L12 NbRu3
functional: DFT-PBE
C44: 171.4 GPa
ν_VRH: 0.292
aggregate compressional wave velocity V_P: 6.340 km s⁻¹
polycrystalline shear wave velocity: 3.436 km s⁻¹
θ_D from elastic constants: 465.1 K

aluminum arsenate [I-4], -3% uniaxial deformation along [001]
functional: DFT-PBEsol
mean transverse normal strain: 1.114 %

BaCu2PBr [I4mm], (001) plane strained biaxially by +1%
functional: PBE+D4
computed band-gap energy: 0.19 eV

Mg2STe [P-4m2]
functional: DFT-PBE
mass per unit volume: 3.064 g/cm^3
avg. NN distance r_NN: 2.581 Å
length of lattice vector a: 4.322 Å
c lattice constant: 6.042 Å
⟨d⟩ from the Mg site to its 4 NNs: 2.642 Å

Cd2SeTe [P3m1]
functional: DFT-PBEsol
remark: doubtful: the gap is so narrow that the bands may be crossed or inverted
computed band-gap energy: 0.05 eV

cubic CaZrO3 [Pm-3m]
functional: DFT-PBEsol
remark: doubtful
directionally averaged hole effective mass (harmonic mean): 1.275 m_e

Zn2AsI [R3m], (0001) plane strained biaxially by +2%
functional: DFT-PBEsol
total energy per atom referenced to zero strain: 7.090 meV per atom
average of the two in-plane principal stresses (tension taken as positive): 2.136 GPa

TaSbO5 [I4mm]
functional: DFT (LDA)
computed band-gap energy: 1.78 eV

ordered MnTe0.75Se0.25 [R-3m]
functional: DFT-PBEsol
remark: doubtful: the gap is so narrow that the bands may be inverted
m_e*: 0.58 m_e

MgCdZn2S4 [Pm]
functional: DFT-PBE
length of lattice vector a: 5.613 Å
b-axis length: 3.967 Å
c lattice constant: 7.993 Å
mass per unit volume: 3.692 g/cm^3
avg. NN distance r_NN: 2.394 Å
β (conventional cell): 90.02 deg

GaAlB2As4 [Pmm2]
functional: DFT (LDA)
directionally averaged hole effective mass (harmonic mean): 0.750 m_e

4H-silicon carbide [P6_3mc], initial symmetry P63mc, configuration 1
functional: DFT-r2SCAN
computed band-gap energy: 2.61 eV
expt.: band gap = 3.27 eV (4-layer polytype, optical)

TaTi3Si2Ge2 [Pmmm], -4.5% biaxial strain in the (100) plane, other dimensions held
functional: DFT-PBEsol
computed band-gap energy: 0.00 eV

B2 NiMn [Pm-3m]
functional: DFT-r2SCAN
DOS within ~0.2 eV of E_F: 0.527 states/eV per atom
Fermi-surface average of v_F: 4.097 10⁵ m/s
degree of spin polarisation around E_F: -37.78 %
maximum local spin moment: 3.755 Bohr magnetons

In5Al2N7 [C2], (001) plane strained biaxially by -1.6%
functional: DFT-PBEsol
mean atomic volume: 13.6 A^3/atom

wurtzite boron phosphide [P6_3mc]
functional: MACE-MPA-0 (machine-learned potential)
Voigt–Reuss–Hill shear modulus: 101.7 GPa
polycrystalline Young's modulus (Hill): 247.4 GPa
C11: 298.4 GPa
C12: 93.84 GPa
C13: 42.86 GPa
C33: 354.8 GPa
expt.: BP (F-43m): shear modulus = 136 GPa, Young's modulus = 362 GPa (polycrystal, nanoindentation)